* YCuSnS3 (space group #63): r²SCAN E_f -1.19 eV per atom
* OsO2Cl (space group #123): r²SCAN net magnetization 0.00 μ_B/atom
* Sn9P8S (space group #139): PBEsol compression modulus 81 GPa
* Zr2NbCN2 (space group #139): r²SCAN computed Eg 0.00 eV
* Sr2Pd2Al (space group #43): r²SCAN average volume per atom 24.7 Å³/atom [measured: volume 24.52 Å³/atom (293 K, diffraction)]
* ThC4 (space group C2/m), compare: mixture: LDA against the same mixture formation energy with respect to competing phases (LDA) 21 meV atom⁻¹
* Ca2Mg2WSb2O12 (space group #12): r²SCAN E_f -2.45 eV per atom
* lithium indium disulfide (LiInS2) (space group #65): PBEsol ρ_calc 3.27 g/cm^3 [measured: LiInS2 (orthorhombic, Pna21): density 3.54 g/cm³]
* ordered AgIn0.5Al0.5Te2 (space group #82): r²SCAN+rVV10 electron density-of-states effective mass 0.12 m₀, m*e along the lightest axis 0.12 m₀, effective electron mass mn* in the direction of largest mass 0.13 m₀, vertical energy gap from the conduction band edge to the next band up 1.23 eV, density of states effective mass of holes mdh 0.83 m₀, mh* along the lightest direction 0.52 m₀
* ε-Hf3N2: r²SCAN average volume per atom 13.9 Å³/atom
* PdIn2 (space group #225): r²SCAN E_f -0.48 eV per atom
* CsTl2TaSe4 (space group #121): HSE06 computed direct band gap 3.07 eV
* CeMoBO6 (space group #14): derived from harmonic phonons (r²SCAN+U, with PBEsol+U's Born charges) r2SCAN+U lattice heat capacity per unit volume at 298 K in the harmonic approximation 2.25 MJ/(m³·K)
* Ta2CrB2 (space group #127): r²SCAN E_f -0.73 eV per atom
* hydrogen fluoride (HF) (space group #36): HSE06 computed direct band gap 10.57 eV
* Bi2Ge3Te6 (space group #160): r²SCAN+D4 width of the photon-energy range with indefinite permittivity 0.00 eV, C* 4, CIELAB lightness 86, a* (CIE 1976 L*a*b*) 0.00, CIELAB yellow-blue coordinate b* -4, Q_LSP (−ε′/ε″) at 633 nm 0.00